Calculated properties

Within SevenNet-0 (machine-learned potential), cubic Co1 Mo1 Si1 (F-43m) is found to have a lowest q = 0 optical phonon frequency ν_opt (minus sign if imaginary) of 140.3 cm^-1.
Within PBE, trigonal In3 O6 Sc1 (P-3m1) (ε_[11-20] = -1.6%, uniaxial) is found to have a volume per atom of 14 Å3/atom.
Within PBEsol, orthorhombic As1 In3 P2 (Imm2) is found to have an isotropic shear modulus μ (Hill approximation) of 30.32 GPa, a modulus of elasticity (Hill average) of 78.34 GPa, a Hill-averaged Poisson ratio of 0.292, an empirical-model Hv of 4.578 GPa and a longitudinal sound velocity v_l (polycrystalline) of 4.514 km/s.
Within LDA, cubic ordered Sn0.5Si0.5O2 (F-43m) (remark: doubtful) is found to have a hole effective mass (harmonic mean over directions) of 1.963 m_e.
Experiment gives BiF3 (Pnma) a = 6.56, b = 7.017, c = 4.845 Å (powder XRD, on the paper's own axes). Experiment gives unstrained BiF3 (phase not stated) a density of 8.3 g/cm³. Within PBEsol, beta-BiF3 ((001) in-plane biaxial strain of -1%) is found to have a cell length a of 6.687 Å, a length of lattice vector b of 7.099 Å, a c lattice constant of 4.455 Å, a volumetric mass density of 8.353 g/cm3, a mean nearest-neighbour (NN) spacing of 2.381 Å and a smallest first-neighbour distance of bismuth of 2.377 Å.
Within PET-MAD-S 1.6 (machine-learned potential), monoclinic Ba8 Bi4 F1 N1 (C2/m) (ε_[001] = +0.5%, uniaxial) is found to have a volume per atom of 39 Å3/atom.
Within PBE, trigonal B1 Ga2 In1 Sb4 (P3m1) is found to have a volume per atom of 29 Å3/atom.
rhombohedral ordered MgSn0.5Si0.5O3 (R3) was studied in HSE06, where its calculated lowest direct band-gap energy E_dir equals 5.162 eV.
Within MACE-MPA-0 (machine-learned potential), rhombohedral Mg1 O3 Sn1 (R-3) (fixed MgTiO3 cell) is found to have a lowest q = 0 optical phonon frequency ν_opt (minus sign if imaginary) of 153.7 cm^-1.
chalcopyrite MgSiP2 (I-42d) (+3% biaxial (001) strain at constant perpendicular cell length) was studied in PBE+D3, where its effective mass of electrons equals 0.37 m_e.
Within MACE-MPA-0 (machine-learned potential), tetragonal Nb1 O6 Sr2 Zr1 (P4/mmm) (remark: without LO-TO splitting) is found to have a maximum zone-center phonon frequency (no LO-TO splitting) of 653 cm^-1.
Within PBEsol, monoclinic Ge5 Si7 (Cm) is found to have a volume per atom of 21 Å3/atom.
monoclinic ordered Ta0.375Nb0.625N (Pm) was studied in PBEsol, where its density of electronic states g(E) within roughly 0.4 eV on either side of the Fermi level equals 0.198 states/eV per atom.
Within PBE+rVV10L, PdNi3Si4 (Pmc21) is found to have a density of electronic states g(E) within roughly 0.4 eV on either side of the Fermi level of 0.290 states/eV per atom.
Within PBE, tetragonal ordered CsSrCl1.5I1.5 (P-4m2) (remark: doubtful) is found to have a volume per atom of 46 Å3/atom.
Within LDA, monoclinic ordered Sn0.25Si0.75O2 (C2) is found to have a bulk elastic modulus of 27 GPa.